First-principles data

PET-OMat-S (machine-learned potential) run on LiAg3Ru2O6 (C2/m) finished: atomic volume = 12.6 Å^3/atom [experimental value: volume = 12.36 Å³/atom (298 K, diffraction)]
PET-MAD-S 1.6 (machine-learned potential) run on Zr6SiSb2 (P-62m) finished: elastic constant C44 = 59.53 GPa, Hill-averaged Poisson ratio = 0.296, longitudinal wave speed cL in a polycrystal = 4.982 km s⁻¹, vt (polycrystal) = 2.684 km s⁻¹, Debye temperature from elastic constants = 318.7 K
r2SCAN+D3(BJ)-ATM run on Sc5GeS5 (010) surface (C2/m), 7.8 Å film finished: work function = 3.65 eV
hybrid DFT (HSE06) run on La2Cu9Mn3P7 (P-6), Sb substituting for P (next to 3 Cu and 6 Mn), 1 in 14 (remark: not the ground state) finished: M_tot per cell = 29.02 μ_B, largest on-site spin moment = 4.336 μ_B
DFT (r2SCAN) run on K3Ag2AuAs2 (C2/m) finished: bulk modulus B0 = 27 GPa
hybrid DFT (HSE06) run on In8P5Sb3 (Pm), As_Sb (site 1 of 3), 1 in 6 (remark: doubtful: it includes the strain energy of another functional's geometry) finished: substitution energy = -0.57 eV
hybrid DFT (HSE06) run on Ca2Ir4ZnP3 (P-4m2), neutral Zn_P (5-fold site), 30-atom cell finished: DOS near EF (about ±0.4 eV) = 0.273 states/eV per atom
DFT (r2SCAN) run on Ba2Pt5Ga4 (Fmmm), neutral V_Pt (site 1 of 3), 33-atom cell finished: greatest distance moved by any host atom = 0.134 Å